Computed values

- monoclinic CdZn2Se3 (Cm), ordered, space group Cm: Stillinger-Weber (force field) volume 24.3 Å³ per atom
- 2H-BaMnO3 (P6_3/mmc), ferromagnetic configuration: DFT-PBE volume 14.2 Å³ per atom [experiment: BaMnO3 (P63/mmc): volume = 13.54 Å³/atom (diffraction)]
- rhombohedral Cd2SeTe (R3m), (0001) in-plane biaxial strain of +1%: SevenNet-l3i5 (machine-learned potential) volume 33.5 Å³ per atom
- cubic Al4MgZnO8 (F-43m), (111) in-plane biaxial strain of -2%: DFT-PBE volume 9.5 Å³ per atom
- chalcopyrite AgGaTe2: PET-MAD-S 1.6+D3(BJ) (machine-learned potential) volume 30.2 Å³ per atom [experiment: volume = 29.51 Å³/atom (diffraction)]
- wurtzite ZnS (P6_3mc): DFT-r2SCAN volume 19.6 Å³ per atom [experiment: volume = 19.81 Å³/atom (diffraction)]
- awaruite (Ni3Fe), (001) in-plane biaxial strain of +2.4%: DFT-PBEsol volume 10.8 Å³ per atom [experiment: unstrained Ni3Fe (Pm-3m): volume = 11.14 Å³/atom (diffraction)]
- tetragonal Al2O2Se (I4/mmm): DFT (LDA) volume 12.0 Å³ per atom
- orthorhombic InAl5P2As4 (Pmm2), (010) in-plane biaxial strain of +2.4%: PET-OMat-S (machine-learned potential) volume 24.3 Å³ per atom
- hexagonal ScIn2AlO6 (P-6m2): DFT-PBE volume 12.2 Å³ per atom
- WC-type NbN, (0001) in-plane biaxial strain of -1.5%: MACE-MPA-0 (machine-learned potential) volume 10.7 Å³ per atom [experiment: unstrained NbN (P-6m2): volume = 10.44 Å³/atom (diffraction)]
- In3GaAl2Sb6 (Cm), -0.8% biaxial strain in the (100) plane: DFT-PBEsol volume 31.4 Å³ per atom
- orthorhombic FePt2Ni (Pmmm), +1.2% uniaxial strain parallel to [001]: DFT-PBEsol volume 13.2 Å³ per atom
- trigonal PbZrNSb (P3m1): PET-OMat-S (machine-learned potential) volume 24.4 Å³ per atom
- trigonal SnMoSeTe3 (P3m1): rev-vdW-DF2 volume 27.2 Å³ per atom
- YFe2 (P63/mmc), +2.25% biaxial strain in the (0001) plane: DFT-PBEsol volume 15.6 Å³ per atom